Mn$_{3}$Ga [Fm$\bar{3}$m] / MACE-MPA-0 (machine-learned potential) (remark: not the ground state) / average volume per atom 12.4 Å³ per atom
Ti$_{2}$Bi [I4/mmm] / PET-MAD-S 1.6 (machine-learned potential) / average volume per atom 20.6 Å³ per atom
Sc$_{2}$CoIn [Cmmm] / PET-OMat-S (machine-learned potential) / average volume per atom 18.9 Å³ per atom
dilithium peroxide [P4$_{2}$/mnm] / BLYP / average volume per atom 10.2 Å³ per atom [observed: LiO (P63/mmc): volume 8.47 Å³/atom (diffraction)]
GaAl$_{3}$Sb$_{3}$As [Pmm2], (100) in-plane biaxial strain of +0.75% / SevenNet-l3i5 (machine-learned potential) / average volume per atom 28.9 Å³ per atom
LaCo$_{2}$PbSi [I4mm] / r²SCAN / average volume per atom 18.9 Å³ per atom
MoAlN$_{2}$ [I4$_{1}$/amd] / SG4 / average volume per atom 9.2 Å³ per atom
Cs$_{2}$Sn$_{2}$Cl$_{5}$I [Amm2], (001) in-plane biaxial strain of -2% / HSE06 / average volume per atom 37.4 Å³ per atom
cubic BAs [F-43m] / r2SCAN+rVV10 / average volume per atom 13.6 Å³ per atom [observed: volume 13.63 Å³/atom (diffraction)]
HgZnSTe [R3m] / PBEsol / average volume per atom 26.5 Å³ per atom
V$_{3}$WGa$_{2}$C$_{2}$ [P3m1] / MS-PBEl / average volume per atom 12.2 Å³ per atom
9R-BaRuO3 [R-3m], +1.6% uniaxial strain along [0001] / LDA / average volume per atom 13.1 Å³ per atom [observed: unstrained BaRuO3 (R-3m): volume 13.78 Å³/atom (diffraction)]
YNiB2 [Amm2] / LDA / average volume per atom 13.0 Å³ per atom
delafossite silver aluminium oxide [R$\bar{3}$m] / r²SCAN / average volume per atom 11.0 Å³ per atom [observed: AgAlO2 (P63/mmc): volume 11.09 Å³/atom (diffraction)]
NaGaSSe [I2$_{1}$2$_{1}$2$_{1}$] / HISS / average volume per atom 24.4 Å³ per atom
La2Sc2AlN5 [R3m] / HSE06 / average volume per atom 13.3 Å³ per atom
strontium monoxide [P6$_{3}$/mmc], starting from the P63/mmc structure / PBEsol / average volume per atom 19.9 Å³ per atom [observed: SrO (Fm-3m): volume 17.19 Å³/atom (298 K, diffraction)]
Ba$_{6}$NaCd$_{2}$In$_{3}$ [Immm] / PET-OMAD-S (machine-learned potential) / average volume per atom 37.5 Å³ per atom
BAl3N3P [Amm2] / LDA / average volume per atom 10.8 Å³ per atom
Ba$_{4}$SeS$_{2}$Te [Pmmm], uniaxial [001] strain of +1% / MACE-MPA-0 (machine-learned potential) / average volume per atom 37.4 Å³ per atom
CsRbLiRhBr6 [P3m1], -1.5% biaxial strain in the (11-20) plane / r²SCAN / average volume per atom 30.4 Å³ per atom
Sc2YAl2N5 [R3m] / r2SCAN+D3(BJ) / average volume per atom 10.6 Å³ per atom
BaSrCaWO$_{6}$ [I$\bar{4}$] / PBEsol / average volume per atom 14.2 Å³ per atom
GeSi$_{7}$ [Pmm2], uniaxial [001] strain of +2% / GFN1-xTB (tight binding) / average volume per atom 22.4 Å³ per atom
infinite-layer SrCuO$_{2}$ / BLYP / average volume per atom 14.3 Å³ per atom
germanium disulphide [I$\bar{4}$2d] / r²SCAN / average volume per atom 24.2 Å³ per atom [observed: volume 22.88 Å³/atom (diffraction)]
Ba2Y2LiAg3 [I4mm], -0.5% uniaxial strain along [001] / HISS / average volume per atom 29.8 Å³ per atom
CoI$_{3}$ [R$\bar{3}$], at a pressure of 4.5 GPa / rVV10 / average volume per atom 27.6 Å³ per atom
TlInCl4Br2 [P1] / PET-OMat-S+D3(BJ) (machine-learned potential) / average volume per atom 29.4 Å³ per atom
InGaPAs [P3m1] / HISS / average volume per atom 23.8 Å³ per atom
B7P2Bi3Sb2 [R3m], at 2.5 GPa / PBEsol / average volume per atom 16.6 Å³ per atom
Ba$_{2}$Mn$_{2}$FeCoP$_{4}$ [C222], at a pressure of 6 GPa / r2SCAN+SOC / average volume per atom 17.0 Å³ per atom